## wurtzite zinc(II) selenide (11-20) [P63mc], 8.0 Å film
HSE06@PBE results
ionization energy: 6.52 eV
observed: ZnSe (F-43m): ionisation energy 6.7 eV (approximate value)

## Pt7PdGeSi7 [Pm], neutral Si vacancy (site 4 of 5), 32-atom cell
DFT-PBEsol results
near-Fermi-level density of states (DOS, window half-width ≈ 0.4 eV): 0.239 states/eV per atom

## AlGaN2 (100) [Pca21], 11.0 Å film
DFT-PBEsol results
ionization energy: 5.78 eV

## gallium(III) arsenide [I-4m2], neutral interstitial F atom, under +1% of biaxial strain in the (001) plane, 32-atom cell, As-rich
PET-MAD-S 1.6 (machine-learned potential) results
formation energy E_f: -1.36 eV

## NbS3SeSn [P3m1], neutral S vacancy defect (site 1 of 3), 24-atom cell, from the pure elements
PET-OMat-S (machine-learned potential) results
remark: doubtful: it includes the strain energy of another functional's geometry
formation energy E_f: 1.27 eV

## hafnium titanate (010) [P21/m], 7.3 Å film
HSEsol results
calculated bandgap: 5.03 eV
observed: HfTiO4 (orthorhombic, Pbcn): optical gap 3.42 eV (film, annealed, indirect allowed transition, XPS Hf:Ti 0.38:0.62, optical absorption)

## M'-yttrium tantalate
DFT (LDA) results
remark: doubtful: it includes the strain energy of another functional's geometry
formation energy per atom: -3.63 eV per atom
observed: formation enthalpy -2067 kJ/mol (M' monoclinic, powder, 298 K, oxide melt solution calorimetry with literature oxide enthalpies)

## indium(I) chloride (001) [Cmcm], 9.0 Å film
PET-MAD-S 1.6 (machine-learned potential) results
specific surface energy: 0.15 J m-2

## HfAsI [P3m1], neutral Hf interstitial, under -1% of biaxial strain in the (0001) plane (on the ordered crystal's own axes), 27-atom cell
PBE+D3(BJ) results
remark: doubtful
net spin magnetic moment per cell: 0.150 Bohr magnetons
largest local magnetic moment (spin contribution): 0.015 Bohr magnetons

## fcc platinum
rVV10 results
near-Fermi-level density of states (DOS, window half-width ≈ 0.2 eV): 1.875 states/eV per atom
mean carrier speed at the Fermi energy: 4.058 10⁵ m/s

## alpha-MgH2 [P42/mnm], (100) surface, 11.2 Å film
DFT-PBEsol results
specific surface energy: 0.65 J m-2

## Fe4Ni (100) [C2/m], 17.2 Å film
revPBE results
remark: doubtful: it includes the strain energy of another functional's geometry
specific surface energy: 2.65 J m-2

## tetragonal lithium metaborate (110), 8.9 Å film
DFT-PBE results
calculated minimum direct band gap: 5.758 eV
observed: bulk LiBO2 (P21/c): optical gap 7.56 eV (vacuum-UV transmission cutoff)

## FeB-type manganese monoboride (001) [Pnma], 6.1 Å film
PET-OMat-S (machine-learned potential) results
specific surface energy: 3.16 J m-2

## vacancy-ordered double perovskite cesium hexachloroplumbate(IV) [Fm-3m], (110) slab, 11.5 Å film
MACE-MPA-0+D3(BJ) (machine-learned potential) results
specific surface energy: 0.17 J m-2

## AlAsGa2P2 (11-20) [P3m1], 9.8 Å film
SevenNet-l3i5 (machine-learned potential) results
specific surface energy: 0.70 J m-2

## BiGe2SbTe5 (010) [Cm], 12.3 Å film
RPBE results
E_vac − E_CBM: 3.87 eV

## HfZr2TaS8, neutral S vacancy (site 2 of 4) in a sheet, 24-atom cell
DFT-PBEsol results
z_max − z_min of the atomic positions: 3.175 Å
mean outward relaxation of the nearest neighbours around the defect: 0.363 Å
greatest distance moved by any host atom: 0.436 Å

## Si5Sn2 [R3m], Sb-on-Sn substitution (site 1 of 4), 1 in 12
DFT-PBEsol results
near-Fermi-level density of states (DOS, window half-width ≈ 0.4 eV): 0.168 states/eV per atom

## CuMnZn2 (110) [P4/mmm], 3.8 Å film
DFT-PBE results
electron work function: 4.18 eV

## zinc-blende gallium(III) phosphide (110), 3.8 Å film
PBEsol+D3(BJ) results
ionization energy: 5.57 eV
observed: ionisation energy 5.95 eV ((110) face)

## Au2MgS4Si [Pmn21], two-dimensional structure, 1 layer
HSE06@PBE results
remark: doubtful: the step to a band edge, which was taken from another method's bands, may not hold here
calculated minimum direct band gap: 2.748 eV

## triiron nitride [P6322], C-on-N substitution, 25% C
DFT-PBE results
near-Fermi-level density of states (DOS, window half-width ≈ 0.4 eV): 0.787 states/eV per atom
spin polarization ratio near the Fermi energy: -36.82 %
net spin magnetic moment per cell: 24.47 Bohr magnetons
largest local magnetic moment (spin contribution): 2.070 Bohr magnetons

## GdN [Fm-3m], (001) surface, 4.9 Å film
DFT-PBEsol results
near-Fermi-level density of states (DOS, window half-width ≈ 0.2 eV): 0.020 states/eV per atom
spin polarization ratio near the Fermi energy: 91.37 %
largest local magnetic moment (spin contribution): 6.797 Bohr magnetons

## AsCNb2 MAX phase [P63/mmc], neutral C vacancy defect, 32-atom cell, from the pure elements
SevenNet-0 (machine-learned potential) results
formation energy E_f: 1.38 eV

## CuNi, slab cut parallel to the (001) plane, about 8 Å thick ({311} on the underlying cubic axes), with Fe for the outermost Cu
DFT (LDA) results
net magnetization: 0.94 μB/atom

## Al2GaSb3 [P3m1], neutral antisite Ga on the Al sublattice (site 2 of 2), 24-atom cell, from the pure elements
DFT-r2SCAN results
formation energy E_f: 0.07 eV

## AgSrZn2 (110) [P4/mmm], 9.7 Å film
DFT-PBEsol results
near-Fermi-level density of states (DOS, window half-width ≈ 0.2 eV): 0.555 states/eV per atom

## GeN4SiSn [I212121]
DFT-PBE results
remark: doubtful: it includes the strain energy of another functional's geometry
formation energy per atom: -0.14 eV per atom

## AuBiAsBr [R3m], sheet, 3 layers
PBE+D3(BJ) results
mean NN distance: 2.806 Å
z_max − z_min of the atomic positions: 17.43 Å
average layer spacing d_avg: 6.699 Å

## defect stannite ZnIn2Se4 [I-42m], (101) surface, 5.2 Å film
PBE+D3 results
calculated minimum direct band gap: 1.643 eV
observed: ZnIn2Se4 (I-42m): band gap 2.0 eV (film, 295 K, optical absorption)

## CaZrGa2Pb2 [Amm2], (010) surface, 6.5 Å film
DFT-PBE results
near-Fermi-level density of states (DOS, window half-width ≈ 0.2 eV): 0.580 states/eV per atom